Within GGA-PBEsol, Mn2Nb Laves phase is found to have a formation energy from the elements of -0.15 eV/atom. When it is measured, the formation enthalpy is -45.04 kJ/mol (C14 Laves, MgZn2-type, 298 K, drop isoperibolic calorimetry in Ni bath).

Within GGA-PBEsol, Br2Hg3Se2 (C2/m) is found to have a formation energy from the elements of -0.35 eV/atom.